Crystal & Space group & measured & Method & Remark & Result \\
\hline
HgIn$_{2}$Te$_{4}$ & P$\bar{4}$2m & - & r2SCAN+rVV10 & - & heat of formation -0.37 eV per atom \\
BiNbO$_{4}$ & Pnna & highest zone-centre phonon 894 cm⁻¹ (powder, Raman scattering at room temperature) & HSE06 & without LO-TO splitting & highest phonon wavenumber at q = 0 (without LO–TO splitting) 908 cm-1 \\